Computed values

According to rev-vdW-DF2, B1 RbF has a calculated direct gap E_g^dir of 5.65 eV. In the lab, it shows a band gap of 10.3 eV (NaCl structure).
At the rVV10 level, beta-LiGaO2 shows a calculated direct gap E_g^dir of 2.95 eV. As measured, it has a band gap of 5.6 eV (powder, optical band gap).